Simulation summary

| crystal | symmetry | method | result | expt. |
|---|---|---|---|---|
| Gd5CuBi3 | P63/mcm | r2SCAN+rVV10 | net magnetization 4.42 μ_B/atom | - |
| rhombohedral Cs3AsCl6 | R-3c | r2SCAN+rVV10 | atomic volume 36.5 Å³ per atom | - |
| orthorhombic CsAuTe | Cmcm | HSEsol | atomic volume 41.7 Å³ per atom | CsAuTe (Pmma): volume = 39.55 Å³/atom (diffraction) |
| rhombohedral NaCu3Te2 | R-3m | r2SCAN+D3 | atomic volume 19.9 Å³ per atom | - |